| formula | symmetry | case | method | remark | result | expt. |
|---|---|---|---|---|---|---|
| Bi2Sb2Se3STe2 | Pm | - | PBE+D3(BJ) | - | mean spacing of the layers 9.562 Å | - |
| BiSb<sub>3</sub>Se<sub>4</sub>Te<sub>2</sub> | Pm | sheet, 1L | HSE06@PBE | - | calculated band gap 1.4 eV | - |
| AgCo(11-20) surface | P-6m2 | thickness t = 8.1 Å | EAM (force field) | - | surface energy 1.2 J/m² | - |
| Au | - | (111) film, around 12 angstroms thick, outermost gold swapped out for silver | vdW-DF-cx | doubtful | work function 4.7 eV | - |
| GaSb(110) surface | - | thickness t = 11.0 Å | PET-OMat-S+D3(BJ) (machine-learned potential) | - | surface energy 0.7 J/m² | - |
| BiSbTe<sub>3</sub> | P2/m | - | PBE+D3(BJ) | - | lattice constant a 7.496 Å; lattice constant b 4.317 Å; lattice constant c 10.34 Å; density 7.302 g/cm³; mean distance to the nearest neighbour 3.047 Å; β of the conventional cell 104.0 ° | - |
| WVGe<sub>2</sub>Si<sub>2</sub> | Amm2 | neutral vanadium-on-W antisite, 36-site supercell | DFT (PBE) | - | density of states within about 0.4 eV of the Fermi level 0.370 states/eV per atom | - |
| ScLaSb | I4/mmm | - | DFT (PBEsol) | - | density of states within about 0.2 eV of the Fermi level 1.468 states/eV per atom | - |
| hexagonal CdS | - | neutral V<sub>Cd</sub>, 36-site supercell | PBE+D3(BJ) | doubtful: the moment doesn't fit the electron count, so bands are partly filled on this k-mesh | net spin moment of the cell 1.25 μB; largest spin moment on one atom 0.247 μB | - |
| PtF4 | Fdd2 | (110) surface, 10.1 Å film | AM05 | - | work function 8.1 eV | - |
| stibiocolumbite (SbNbO<sub>4</sub>) | - | neutral Nb<sub>i</sub>, 48-site supercell | DFT (PBEsol) | - | net spin moment of the cell 1 μB; largest spin moment on one atom 0.202 μB | - |
| MgMnGe | P4/nmm | (001) surface, 12.9 Å film | DFT (PBEsol) | - | mean distance to the nearest neighbour 2.556 Å; distance between the film's outermost nuclei 10.56 Å; shortest distance between two atoms 2.446 Å | - |
| galena (PbS) | Fm-3m | (001) surface, 17.7 Å film | HSE06@PBE | - | ionization potential 4.6 eV | PbS (Fm-3m): ionisation energy 5 eV (photoemission threshold) |
| α-SnSe | Pnma | sheet, 4 layers | r2SCAN+rVV10 | - | ionization potential 4.6 eV | SnSe (orthorhombic (GeS-type, Pnma)): ionisation energy 4.92 eV ((100) face, XPS secondary cut-off) |
| Fe2Ni3 | Immm | - | EAM (force field) | - | bulk modulus 147 GPa | - |
| rock-salt HfN | Fm-3m | - | DFT (PBE) | - | density of states within about 0.2 eV of the Fermi level 0.310 states/eV per atom; mean Fermi velocity 10.70 10⁵ m/s | - |